First-principles data

Co4 Fe2 Ge1 In1 (space group #129)
functional: PET-OMat-S (machine-learned potential)
remark: without LO-TO splitting
top optical phonon: 272 cm-1

Cd2 S3 Se1 Zn2 (space group #156)
functional: PET-OMAD-S (machine-learned potential)
remark: without LO-TO splitting
top optical phonon: 330 cm-1

TaSbO5 (space group P2/m)
functional: GGA-PBEsol
remark: without LO-TO splitting
top optical phonon: 965 cm-1

Cd2SeTe (space group P-4m2), -2.4% biaxial strain in the (001) plane, other dimensions held
functional: bond-order (force field)
remark: without LO-TO splitting
top optical phonon: 234 cm-1

ordered MoS₁.₅Se₀.₅ (space group #156), +1% uniaxial strain along [11-20], other dimensions held
functional: PBE+D3(BJ)
remark: without LO-TO splitting
top optical phonon: 459 cm-1

scheelite hafnium germanate, +0.75% uniaxial strain along [110]
functional: SevenNet-0 (machine-learned potential)
remark: without LO-TO splitting
top optical phonon: 725 cm-1

Ag1 La2 Sb4 Zn1 (space group #115)
functional: PET-OMAD-S (machine-learned potential)
remark: without LO-TO splitting
top optical phonon: 153 cm-1

Al3 As1 N1 P1 (space group #156), -1% biaxial strain in the (0001) plane
functional: MACE-MPA-0 (machine-learned potential)
remark: without LO-TO splitting
top optical phonon: 654 cm-1

Au1 In1 Sb2 (space group #160)
functional: PET-OMat-S (machine-learned potential)
remark: without LO-TO splitting
top optical phonon: 150 cm-1

ScTaO4 (space group Pnc2)
functional: SevenNet-l3i5 (machine-learned potential)
remark: without LO-TO splitting
top optical phonon: 812 cm-1

LiNO3 (space group R-3c), +1% uniaxial strain along [11-20], other dimensions held
functional: GGA-PBEsol
remark: without LO-TO splitting
top optical phonon: 1409 cm-1
observed: unstrained LiNO3 (R-3c): highest zone-centre phonon = 1385 cm⁻¹ (single crystal, polarized Raman spectroscopy)

ordered Ga₀.₅In₀.₅N (space group #156)
functional: MACE-MPA-0 (machine-learned potential)
remark: without LO-TO splitting
top optical phonon: 634 cm-1

As1 B2 N1 (space group #160), on the lattice of B2NP
functional: GGA-PBEsol
remark: without LO-TO splitting
top optical phonon: 1094 cm-1

SnSi9 (space group Imm2)
functional: PET-OMat-S (machine-learned potential)
remark: without LO-TO splitting
top optical phonon: 493 cm-1

WTiO4 (space group Cmmm)
functional: PET-OMAD-S (machine-learned potential)
remark: without LO-TO splitting
top optical phonon: 696 cm-1

NbMoRu2 (space group P4/mmm), +0.75% biaxial strain in the (100) plane
functional: PET-OMAD-S (machine-learned potential)
remark: without LO-TO splitting
top optical phonon: 209 cm-1